Simulation summary

* RuCl2F2 (P21/c): r2SCAN+rVV10 E_form -1.31 eV/atom
* hexagonal Th2PtSi3 (P6/mmm, no. 191): DFT (r2SCAN) crystallographic density Dx 9.82 g cm⁻³, energy above the convex hull of competing phases 33 meV atom⁻¹, cohesive energy per atom 6.28 eV/atom, DOS at EF 0.48 per eV per atom
* trigonal CdBr2 (P-3m1, no. 164): HSEsol mean atomic volume 30.1 Å³ per atom
* monoclinic SrSb2 (P2_1/m, no. 11): DFT (r2SCAN) E_form -0.81 eV/atom
* SrMn2H6 (Imma): DFT (r2SCAN) theoretical electronic band gap 0.00 eV
* hexagonal LaEu3Rh2Si6 (P6/mmm, no. 191): DFT (r2SCAN) crystallographic density Dx 6.31 g cm⁻³, energy above the convex hull of competing phases 36 meV atom⁻¹, cohesive energy per atom 4.93 eV/atom, DOS at EF 0.85 per eV per atom
* orthorhombic LaYS3 (Cmc2_1, no. 36): r2SCAN+rVV10 total magnetic moment per atom 0.00 μB/atom
* orthorhombic Cd2TaO3(BO3) (Cmcm, no. 63): DFT (r2SCAN) E_form -2.17 eV/atom
* (11-20) trigonal ZrPd3Cd2 surface (P-3m1, no. 164): DFT (r2SCAN) surface energy per unit area 1.25 J/m2
* trigonal Cu2Al3 (P-3m1, no. 164): DFT (r2SCAN) bulk modulus B0 118 GPa
* orthorhombic NiTa2O6 (Immm, no. 71), spin-restricted: DFT-PBE mean atomic volume 11.9 Å³ per atom [observed: NiTa2O6 (P42/mnm): volume = 11.33 Å³/atom (diffraction)]
* tetragonal Tl2GeTe5 (P4/mbm, no. 127): r2SCAN+rVV10 crystallographic density Dx 7.19 g cm⁻³, energy above the convex hull of competing phases -3 meV atom⁻¹, cohesive energy per atom 2.85 eV/atom [observed: density = 7.34 g/cm³ (tetragonal, X-ray density)]
* tetragonal BaSO4 (I4_1/a, no. 88): DFT-PBE theoretical electronic band gap 5.83 eV
* MnO(SO4)·H2O (C2): DFT (r2SCAN) crystallographic density Dx 2.99 g cm⁻³, energy above the convex hull of competing phases 33 meV atom⁻¹, cohesive energy per atom 4.20 eV/atom
* K2VF4 (I4/mmm): r2SCAN+U total magnetic moment per atom 0.00 μB/atom
* orthorhombic Na2Pd3Se4 (Fmmm, no. 69): DFT (r2SCAN) crystallographic density Dx 4.94 g cm⁻³, energy above the convex hull of competing phases 96 meV atom⁻¹, cohesive energy per atom 3.34 eV/atom